Computed values

Within r²SCAN, orthorhombic Cr1 O1 P1 Si1 [#26] (up-up-down-down antiferromagnetic order) is found to have a net spin moment of 0.00 μ_B/atom.
monoclinic S3 Se1 Ti1 V1 [#6] was studied in BEEF-vdW, where its net spin moment equals 0.18 μ_B/atom.
Within LDA, tetragonal Sn1 U1 [#141] is found to have a net spin moment of 1.10 μ_B/atom.
Within PBEsol, tetragonal Ca1 Co1 Ge2 Ni1 [#119] is found to have a net spin moment of 0.15 μ_B/atom.
Within r²SCAN, CoPt6Ni5 [Immm] is found to have a net spin moment of 0.74 μ_B/atom.
Within HSE06, tetragonal Co2 Ru3 [#139] (uniaxial [001] strain of +2.4%) (remark: doubtful: the cells may be in different spin or electronic states, so their differences needn't come from the stated change) is found to have a net spin moment of 1.22 μ_B/atom.
Within PBEsol, orthorhombic S1 Te1 V1 [#24] is found to have a net spin moment of 0.33 μ_B/atom.
tetragonal Pt1 Ru4 V5 [#123] (keeping the V5Ru4Co lattice) was studied in LAK, where its net spin moment equals 0.59 μ_B/atom.
Within rMS-RPBEl, TmMn2Ge2 [I4/mmm] (-1.5% biaxial strain in the (110) plane) is found to have a net spin moment of 1.17 μ_B/atom.
Within r²SCAN, tetragonal Co2 Fe9 Pd1 [#123] is found to have a net spin moment of 2.43 μ_B/atom.
Within r2SCAN-L, IrCo8 [I4/mmm] (at 16 GPa) is found to have a net spin moment of 1.49 μ_B/atom.
Within LDA, hexagonal C1 Mn1 N2 [#194] (remark: not the ground state; doubtful: it relaxed to a cell whose proportions differ from the given one's by over 8%) is found to have a net spin moment of 0.50 μ_B/atom.
Within HSE06+D3(BJ), hexagonal Mo3 S8 V1 [#187] (4.5 GPa) is found to have a net spin moment of 0.08 μ_B/atom.
Within LDA, cubic Co1 Cu1 Rh1 W1 [#216] (remark: doubtful) is found to have a net spin moment of 0.00 μ_B/atom.
orthorhombic Mg1 O3 V1 [#63] (-3% isotropic strain within the (010) plane) was studied in HSE06, where its net spin moment equals 0.20 μ_B/atom.
orthorhombic Ca2 Co1 Pd1 Zn1 [#44] (keeping the Ca2IrPdZn lattice) was studied in PBEsol, where its net spin moment equals 0.05 μ_B/atom.
Within PBEsol, tetragonal Co2 Ga1 Hf2 In1 Ir2 [#115] is found to have a net spin moment of 0.25 μ_B/atom.
orthorhombic Al1 Co1 Rh1 [#69] was studied in OFR2, where its net spin moment equals 0.62 μ_B/atom.
Within r2SCAN+SOC, TiMnPdCd [Pmmm] (remark: doubtful) is found to have a net spin moment of 0.40 μ_B/atom.
tetragonal Ir1 O4 Sr2 [#139] was studied in HSE06, where its net spin moment equals 0.14 μ_B/atom. Experimentally, Ir1 O4 Sr2 (I41/acd) has a saturation moment per atom of 0.0071 μB (polycrystal, 5 K, weak ferromagnet, value at 70 kOe, magnetometry).
orthorhombic Co1 Cu3 Pt2 [#47] was studied in PBEsol+SOC, where its net spin moment equals 0.39 μ_B/atom.
Within r²SCAN, MnRu2In3 [P4/mmm] (on the lattice of MnCo2In3) is found to have a net spin moment of 0.57 μ_B/atom.
tetragonal Ba1 Cu2 Eu1 F2 Se2 [#99] (+2% isotropic strain within the (001) plane) was studied in PBEsol, where its net spin moment equals 0.87 μ_B/atom.
cubic B1 Ir3 Sm1 [#221] (+1.5% isotropic strain within the (001) plane) was studied in WC, where its net spin moment equals 1.01 μ_B/atom.
hexagonal Fe1 Ga5 Y3 [#189] was studied in LDA, where its net spin moment equals 0.00 μ_B/atom.
cubic Fe1 O6 Pb2 Sb1 [#225] was studied in LAK (remark: not the ground state), where its net spin moment equals 0.50 μ_B/atom.
WCrPd6 [Pmm2] was studied in r²SCAN, where its net spin moment equals 0.00 μ_B/atom.
orthorhombic Co1 Hf1 Mn1 Pt1 [#47] (-1% isotropic strain within the (001) plane) was studied in PBEsol, where its net spin moment equals 0.94 μ_B/atom.
Ni2CoGaO6 [R3] (+1% biaxial strain in the (0001) plane) was studied in PBEsol, where its net spin moment equals 0.20 μ_B/atom.
Within LDA, LiMgPdSn-type CrFeCoGe is found to have a net spin moment of 0.75 μ_B/atom. As measured, it has a saturation moment per atom of 0.7625 μB (polycrystal, 1.8 K, VSM).
Within r²SCAN, tetragonal Ba2 N2 Ni1 [#139] is found to have a net spin moment of 0.40 μ_B/atom.
Within HISS, rhombohedral Co2 Fe5 Pd1 [#160] is found to have a net spin moment of 2.39 μ_B/atom.